Computed values

Calculations on the gas-phase ligand exchange TiCl4 + SiH2I2 → TiCl3I + SiH2ClI with ωB97X-D3(BJ) yield a Ti–Cl bond distance (reacting bond, first reactant) of 2.16 Å, a BO_Mayer(Ti–Cl) of the reacting bond in reactant 1 of 1.20, a q_Hirshfeld(Ti) in the first reactant of 0.42 e, a r(Si-I) for the reacting bond of reactant 2 of 2.41 Å, a Si-I Mayer BO (reacting bond, reactant 2) of 1.18 and a q_Hirshfeld(Si) in reactant 2 of 0.24 e. With RPBE//r2SCAN+rVV10, we obtain for the reaction O-AlMe2* + O → O-AlMe(CH2)* + OH (hydrogen abstraction by a radical; following O-H* + AlMe3 → O-AlMe2* + CH4; the grafted Al is bonded to one O and one OH of the surface) on hydroxylated alpha-Al2O3 (0001) surface with 15.3 bridging OH groups per square nanometre (1.37 nm² cell) (remark: not checked against measurements) a reactant adsorption energy (negative if bound) of -0.18 eV, an overall reaction energy, from separated reactants to separated products of -0.32 eV and a reaction energy ΔE, separated reactants → separated products, at the most favorable site found of -0.39 eV. Calculations on adsorbed SiOCH3 on Si-terminated TaSi2(10-12) with rev-vdW-DF2 yield a shortest bond from adsorbate Si to surface Si of 2.41 Å, a shortest interfacial Si–Ta bond, adsorbate Si to surface Ta of 2.65 Å, a length of the C–H bond in the adsorbed state of 1.10 Å, a length of the C–O bond in the adsorbed state of 1.43 Å and a length of the O–Si bond in the adsorbed state of 1.65 Å. Calculations on CsCl-type RuSi in Pm-3m with r²SCAN yield a lattice constant a of 2.9137 Å. Measurements on RuSi (Pm-3m) find a = 2.913 Å (powder). With HSE06, we obtain for one extra H2O molecule (intact or dissociated into two OH groups) in amorphous In-Ga-Zn-O (In:Ga:Zn = 1:1:4) (remark: a learned potential made the glass; not checked against measurements, and a related check on crystals missed) a standard deviation over sites beside voids of the energy as two hydroxyls less that as the whole molecule of 0.62 eV. Calculations on the point defect Pt_Si in 4H-silicon carbide (in its lowest form at each charge) with HSE06 (remark: not checked against measurements) yield a variation in defect formation energy with Fermi level at the top of the valence band, charge state +1, isotropic volume change of -1.5% of 133 meV, a variation in defect formation energy with Fermi level at the top of the valence band, charge state +1, isotropic volume change of +1.5% of -128 meV, a formation enthalpy change of the defect in charge state +1 with -2% equibiaxial strain in the (001) plane, Fermi energy at the valence-band edge of 255 meV, a formation enthalpy change of the defect in charge state +1 with +2% equibiaxial strain in the (001) plane, Fermi energy at the valence-band edge of -88 meV, a change in defect formation energy at -1% strain under uniaxial stress along [100] for charge state +1, most favorable orientation, Fermi level at the VBM of 98 meV and a change in defect formation energy at +1% strain under uniaxial stress along [100] for charge state +1, most favorable orientation, Fermi level at the VBM of -2 meV. Calculations on a H_i-N_O pair in baddeleyite (zirconium dioxide) (charge +1, spin 1/2, on the O site with 3 Zr at a mean 2.09 Å, about C1 symmetry, nucleus: O with 3 Zr at 2.05 to 2.20 Å, 2.64 Å from the atom with the most spin) with r2SCAN on HSE06 geometries (remark: this charge is never the stable one; the sign means little, as η is near 1) yield a ¹⁷O C_Q of -1.33 MHz. With r2SCAN+rVV10, we obtain for the reaction Mo(NtBu)2(NMe2)2 → Mo(NtBu)(NMe2)2* + NtBu* (Mo(NtBu)2(NMe2)2 = bis(tert-butylimido)bis(dimethylamido)molybdenum) on clean Mo(110) surface (1.54 nm² cell) a Bader partial charge on the reacting N atom in the transition-state structure of -1.22 e. Calculations on the reaction SiCl2(g) + Cl* → SiCl3* (insertion in a surface bond) at a surface Ge atom next to Ge on chlorine-covered silicon (001) 2×1 surface (2.36 nm² cell) with transition-state theory on r2SCAN+rVV10 (remark: not checked against measurements) yield a log10 of the gas-surface reaction rate in s⁻¹ per free site at a reactant gas pressure of 1 Torr and 400 °C of 1.6, a log10 of the gas-surface reaction rate in s⁻¹ per free site at a reactant gas pressure of 1 Torr and 600 °C of 1.6, a log10 of the gas-surface reaction rate in s⁻¹ per free site at a reactant gas pressure of 1 Torr and 800 °C of 1.6, a log10 of the gas-surface reaction rate in s⁻¹ per free site at a reactant gas pressure of 1 Torr and 1000 °C of 1.6, a base-10 logarithm of the rate constant (s⁻¹) at 400 °C, with the adsorbed state as the initial state of 10.3 and a base-10 logarithm of the rate constant (s⁻¹) at 600 °C, with the adsorbed state as the initial state of 10.7. Calculations on polar orthorhombic (Pca21) HfO2 with Gd on 3.12% of the cation sites and Ta on 3.12% of the cation sites (stress-free, one quasi-random Hf30GdTaO64 cell, uniform polarization reversal through the tetragonal structure) with r2SCAN+rVV10 (remark: this method missed its lab check; real films switch at far lower fields) yield an intrinsic coercive field from max. dE/dP along the path, forward switching of 17.7 MV/cm and an intrinsic coercive field from max. dE/dP along the path, backward switching of 17.8 MV/cm. With B2GP-PLYP-D3(BJ)//ωB97X-D3(BJ), we obtain for gaseous Ga(OiPr) (name: isopropoxogallium) (remark: not checked against measurements) a vertical ionization potential of 9.14 eV and an adiabatic ionisation potential (AIP) of 8.87 eV. Calculations on the gas-phase ligand exchange GeCl4 + SiH(CH3)3 → GeHCl3 + SiCl(CH3)3 with PW6B95-D3(BJ)//ωB97X-D3(BJ) (remark: not checked against measurements) yield a 298 K activation enthalpy for the singlet channel measured from the separated-reactant asymptote of 134.4 kJ/mol. Calculations on the gas-phase reaction AuMe(N2) → AuMe + N2 with PBE0-D3(BJ) yield a R(Au-N_LG) in the reactant, LG = leaving group of 2.036 Å, a total Wiberg-Mayer bond order to the leaving ligand of 0.34, a relaxed stretching force constant of the bond being broken of 123 N/m, a Q_Bader(L), L = leaving ligand, reactant geometry of -0.02 e and a vertical electronic dissociation energy (unrelaxed fragments) of 66 kJ/mol. With HSE06 on r2SCAN geometries, we obtain for an O atom (bonded to 3 In and 1 Zn; 3.20 Å from the defect) at interstitial H (charge -1; as H on metal; nearest metals Zn at 1.6 Å, In at 2.0 Å, In at 3.3 Å, Ga at 3.4 Å and In at 3.6 Å) in amorphous In-Ga-Zn oxide (In:Ga:Zn = 2:2:1) (remark: such values missed their lab check; a learned potential made the glass; usually not the lowest form at this charge; includes a lasting rearrangement of the glass) a ¹⁷O C_Q of -1.64 MHz. Calculations on 4H-SiC (P63mc) with N on 2.08% of the Si sites (1.0×10²¹ cm⁻³) (periodic array of neutral dopants, site beside 4 C (hexagonal), at the undoped r2SCAN lattice, site symmetry 3m, no spin-orbit coupling) with HSE06 on r2SCAN geometries (remark: not checked against measurements; another form is close in energy, and other methods may prefer it; other states lie between the host-like edges) yield a calculated ΔE_g on doping (host-like band edges) of 0.075 eV and a calculated HOMO–LUMO gap of the doped supercell over the sampled k-points of 1.879 eV. Calculations on the elementary step CH3CH2CH2C* + * → CH3CH2CHC* + H* on Co(0001) with rev-vdW-DF2 (remark: not checked against measurements) yield an energy change of the surface reaction, each species adsorbed on its own of -0.01 eV. Calculations on polar orthorhombic (Pca21) HfO2 with La on 6.25% of the cation sites and Nb on 6.25% of the cation sites ((001) film at 0% biaxial strain, one quasi-random Hf28La2Nb2O64 cell, single domain, axis 1 the long one and 3 along the polarization as counted from fluorite) with r²SCAN (remark: not checked against measurements) yield a C11 of 332 GPa, a C22 of 393 GPa, a C33 of 382 GPa, a C23 of 132 GPa, a C13 of 99 GPa and a C12 of 131 GPa. With TASK on r2SCAN geometries, we obtain for the 4H polytype of SiC (P6₃mc) with phosphorus substituted for 2.08% of its silicon atoms (1.0×10²¹ dopants per cm³) (periodic array of neutral dopants, site beside 4 C (quasi-cubic), at the undoped r2SCAN lattice, site symmetry 3m, no spin-orbit coupling) (remark: the same calculation in HSE06 missed its lab check; another form is close in energy, and other methods may prefer it) an optical effective mass along the c axis (undoped host, rigid bands, same electron concentration) of 0.554 m₀ and a m*_opt ⊥ c (undoped host, rigid bands, same n) of 0.371 m₀. Calculations on Zr-doped anatase TiO2 (1 Zr replacing Ti per 8 f.u.) ((101) film at -2% biaxial strain, space group Cm, the ideal anatase cell's axes) with LDA (remark: not checked against measurements) yield a lattice constant a of 3.805 Å, a b-axis lattice constant of 3.693 Å, a c-axis lattice constant of 9.582 Å, a V_cell/Z of 33.62 Å³ and a largest cell-angle deviation Δθ_max from 90° of 2.8 degrees. Calculations on the band of the symmetric Si-H stretch of SiH3 bonded to Si (one mode per cell) at the reacting site after the step SiH3Cl(g) → SiH3* + Cl* (at two bonded surface atoms (bare Si and bare Si)) on Si(110) surface with all other sites capped by H (1.3 nm² cell) with PBEsol (remark: the product may have lower forms) yield a harmonic frequency ω of 2129 1/cm. With RPBE//rev-vdW-DF2, we obtain for the reaction Ru(tmm)(CO)3(g) + 2 N2H4(g) → Ru(s) + 4 HCN(g) + 3 CO(g) + 5 H2(g) (tmm: trimethylenemethane) (remark: this method missed its lab check, putting depositions too far uphill) an electronic reaction energy ΔE_r of 6.13 eV, a ΔG at 200 °C with each gas at 1 bar of -1.39 eV, a ΔG at 300 °C with each gas at 1 bar of -2.65 eV and a ΔG at 400 °C with each gas at 1 bar of -3.91 eV. Calculations on AlH3(NMe3) adsorbed on bare NiSi(010), in the setting Pnma, whose b is the shortest axis (coverage 0.89 per nm², intact) with r2SCAN+rVV10 (remark: the thin slab distorts; the surface is metastable, as it has a lower form; at best metastable, as a reacted form is lower in r2SCAN+rVV10) yield a closest bonding distance of adsorbate Al to surface Si of 2.65 Å, a closest bonding distance of adsorbate Al to surface Ni of 2.30 Å, a closest bonding distance of adsorbate H to surface Si of 1.64 Å, a closest bonding distance of adsorbate H to surface Ni of 1.60 Å, a largest change in Al-H bond length on adsorption of 0.184 Å and a largest change in Al-N bond length on adsorption of -0.033 Å. With RPBE//r2SCAN+rVV10, we obtain for the ligand transfer F* + In(CH3)3 → CH3* + InF(CH3)2, which hands CH3 to a top La atom (originally bonded to 9 F) on (0001) LaF3 surface (1.33 nm² cell) (remark: not checked against measurements) a reactant adsorption energy before reaction (negative means binding) of 0.19 eV and a net reaction energy including product desorption, relative to the separated reactants of 1.74 eV. With r²SCAN, we obtain for a Ga atom (bonded to 5 O; 4.00 Å from the defect) at interstitial H (charge +1; as a hydroxyl; nearest metals Ga at 2.3 Å, Zn at 2.4 Å, Ga at 2.5 Å, Zn at 2.7 Å and Ga at 2.9 Å) in amorphous In-Ga-Zn oxide (In:Ga:Zn = 1:2:1) (remark: such values missed their lab check; a learned potential made the glass) a C_Q(⁷¹Ga) of 12.8 MHz and an EFG tensor asymmetry of 0.76. Calculations on t-Hf0.5Zr0.5O2 (space group P42/nmc) co-doped with 3.12% Al and 3.12% Y on cation sites plus 1.56% compensating V_O per O site (stress-free, one quasi-random Hf15Zr15AlYO63 cell) with r2SCAN+rVV10 (remark: the tetragonal cell is distorted, and is tetragonal only on average) yield an ECN(Al) of 4.0, an average bond length of Al of 1.810 Å, an ECN(Hf) of 6.4, an average bond length of Hf of 2.127 Å, an ECN(Zr) of 6.6 and an average bond length of Zr of 2.146 Å. Calculations on the point defect Mg_Ga in β-gallium(III) oxide (on the Ga site with 6 O neighbours at a mean 2.00 Å, net spin 1 μB at charge 0 and 0 μB at charge -1) with r²SCAN (remark: this level is far from its measurements; such energies were too low in their lab check) yield a vertical emission energy for radiative capture of an electron by the defect in charge state 0 of 2.34 eV. Calculations on As in place of one Ru atom 4.2 Å below the Al/Ru-terminated RuAl(110) surface with rev-vdW-DF2 (remark: this method missed its lab check on pure metals) yield an As-on-Ru defect formation energy E_f (chemical potentials: gas-phase AsH3 − 3/2 H2 for As, elemental solid for Ru) of 0.45 eV. Calculations on one Ne atom on free-standing graphene with a six-atom hole (one ring) whose 6 rim atoms each carry one H with RPBE-D3(0) on r2SCAN+rVV10 geometries (remark: r2SCAN+rVV10 missed its lab check on the few such cases measured; partly strain, at r2SCAN+rVV10's lattice constant) yield a permeation transition-state energy relative to the gas phase of 0.77 eV and a translocation barrier measured from the physisorption minimum of 0.82 eV. With HSE06, we obtain for Fe on Si's site in alpha-quartz SiO2 in P3221 (charge -2, spin 2, about C2 symmetry, nucleus: Si with 4 O at 1.56 to 1.65 Å, 3.11 Å from the atom with the most spin, mean of 2 alike) (remark: the isotropic part lacks core polarization) a weakest principal silicon-29 hyperfine coupling of -3.44 MHz, a ²⁹Si hyperfine parameter A_2 (principal values ordered by magnitude) of -3.89 MHz and a ²⁹Si HF tensor principal value A_ii (largest in magnitude) of -5.24 MHz. With PBEsol (partly with r2SCAN force constants) + T-matrix and Boltzmann transport, we obtain for the point defect C_Sb in zincblende gallium antimonide in F-43m, cubic (charge -1, no free-carrier scattering) (remark: the same calculation in r2SCAN missed its lab check on dopants that give free carriers; the defect's scattering is probably a little low; the host's gap nearly or wholly closes in this functional) a defect concentration n_d that lowers κ_L by 10% at 300 K of 1.3e+19 per cm³ and a defect concentration n_d that lowers κ_L by 50% at 300 K of 1.8e+20 per cm³. Calculations on the Al-Ru pair (Al on Cu's site and Ru on Cu's site) in copper (Cu) in Fm-3m, cubic (108-site supercell, 4.41 Å apart, on lattice sites 4.37 Å apart, sharing 2 host neighbours) with PBEsol on rescaled r2SCAN geometries (remark: the same calculation in r2SCAN missed its lab check on indium's pairs in Cu and Ag) yield an E_b (positive if bound) of 0.057 eV. With PBEsol + dilute-defect thermodynamics with r2SCAN vibrations, we obtain for Ir vacancy in Ir in Fm-3m (remark: the same calculation in r2SCAN missed its lab check on diffusion in compounds, but not in pure metals) a log₁₀ of the thermal-equilibrium defect concentration at 400 °C, in defects per lattice site of -13.0.